Simulation summary

Crystal, Symmetry, Case, expt., Method, Remark, Result
ZrAuGa, P63mc, -, -, r²SCAN, -, a 4.380 Å; c lattice constant 6.708 Å; ρ 10.66 g/cm³; average nearest-neighbour interatomic distance 2.676 Å
D03 triiron aluminide, -, -, "band gap 0 eV (metallic, no gap)", AM05, -, calculated band gap 0.00 eV
Nb5TaAsSb5, Imm2, -, -, HSE06, -, density of states N(E) averaged over approximately EF ± 0.4 eV 0.261 states/eV per atom
ZrInAgTe3, P21/m, -, -, MGGAC, -, calculated band gap 0.17 eV
AlGaS3, Cc, -, -, PET-OMAD-S (machine-learned potential), -, bulk modulus 33 GPa
Cd2Hg3Te5, R3m, -1% biaxial strain in the (0001) plane, -, optB88-vdW, -, volume per atom 36.6 Å³/atom
Pb4Se3Te, R3m, -, -, r²SCAN, -, volume per atom 39.9 Å³/atom
Ca3MgO4, P-43m, lattice fixed to that of MgCd3O4, -, PBEsol, -, softest optical mode frequency at q = 0 (negative if unstable) 147.3 cm⁻¹
NiSnO3, R-3, -2.25% uniaxial strain along [11-20], -, B3LYP, -, softest optical mode frequency at q = 0 (negative if unstable) 143.1 cm⁻¹
Sr2AuP, R3m, on the lattice of Ba2AuP, -, TASK, -, calculated minimum direct energy gap 1.783 eV
ZrHf3N2, Amm2, -, -, HSE06, -, volume per atom 15.5 Å³/atom
ZrSnNa2Se2S2, P2/m, -, -, r²SCAN, -, ρ 4.218 g/cm³; average nearest-neighbour interatomic distance 2.734 Å; a 7.061 Å; cell length b 3.967 Å; c lattice constant 7.123 Å; interaxial angle β in the conventional cell 109.5 °
Sn2S3Te, Pm, lattice fixed to that of W2S3Te, -, rVV10, -, softest optical mode frequency at q = 0 (negative if unstable) 58.13 cm⁻¹
rutile iridium oxide, -, uniaxial [100] strain of +2%, -, LDA, -, density of states N(E) averaged over approximately EF ± 0.2 eV 0.472 states/eV per atom; strain energy Es 1.060 meV atom⁻¹; uniaxial stress (tension positive) 1.848 GPa
LiAsCO, Cmcm, -, -, LDA, -, calculated minimum direct energy gap 1.903 eV
BeRbBr2Cl, Cmc21, -, -, r²SCAN, -, frequency of the highest optical mode at Γ in the computed cell 559.3 cm⁻¹; mixing energy relative to RbBeCl3 and RbBeBr3 in the Cmc21 structure -2.324 meV atom⁻¹
AlIrHfCa, F-43m, -, -, BEEF-vdW, -, electron band mass 0.90 m0
strontium hafnate (SrHfO3), Cmcm, -, "SrHfO3 (Pnma): band gap 6.1 eV (film, spectroscopic ellipsometry)", DD-r2SCANH, -, calculated minimum direct energy gap 5.922 eV
SnRh2Ba, R-3m, -, -, r²SCAN, -, resistivity ρ at 300 K 39.5 μΩ-cm
Pb3SnO6, R3, -, -, r²SCAN, -, ⟨ε∞⟩ 5.218; static refractive index n(0) averaged over directions 2.284
Ag2TeF6, P-31m, -, -, SevenNet-l3i5+D3(BJ) (machine-learned potential), -, volume per atom 16.5 Å³/atom
T2-Al2MgC2, P-3m1, -, -, LDA, -, calculated band gap 1.72 eV
GaLaCO, R-3m, -, -, r²SCAN, -, softest optical mode frequency at q = 0 (negative if unstable) 77.81 cm⁻¹
AgCaAsO4, Cmcm, -, -, r2SCAN+D3(BJ), -, calculated band gap 1.92 eV
GaInTe2, I4/mcm, uniaxial [100] strain of -0.5%, -, MACE-MPA-0 (machine-learned potential), -, softest optical mode frequency at q = 0 (negative if unstable) -31.81 cm⁻¹
CuC4N2H4Cl2, C2/m, -, -, PBEsol+D3(BJ), -, magnetic moment per atom 0.08 Bohr magnetons per atom
SnLa4Ge3, Cm, "-3% equibiaxial strain in (010), other strain components zero", -, PET-OMat-S (machine-learned potential), without LO-TO splitting, maximum zone-center phonon frequency (no LO-TO splitting) 176 cm⁻¹
Ir2Mo5Ti, P-4m2, -, -, PBEsol, without LO-TO splitting, maximum zone-center phonon frequency (no LO-TO splitting) 348 cm⁻¹
Rh2Ba2Si3Ge3, C2, uniaxial [001] strain of -2.25%, -, PBEsol, without LO-TO splitting, maximum zone-center phonon frequency (no LO-TO splitting) 357 cm⁻¹
Ba2GeSe4, P21/m, -, -, HSE06, without LO-TO splitting, maximum zone-center phonon frequency (no LO-TO splitting) 295 cm⁻¹
orthorhombic LaGaO3, Pnma, +1.5% biaxial strain in the (001) plane, unstrained LaGaO3 (Pnma): volume 11.74 Å³/atom (diffraction), CHGNet 0.3.0+D3(BJ) (machine-learned potential), -, volume per atom 12.2 Å³/atom
SnGaMn, I4mm, -, -, PBEsol, not the ground state, elastic stiffness c12 102.7 GPa; elastic stiffness c13 50.84 GPa; elastic stiffness c33 99.02 GPa; elastic stiffness c44 75.35 GPa; largest single-site spin moment (m_max) 1.840 Bohr magnetons; Poisson's ratio (Voigt–Reuss–Hill average) 0.284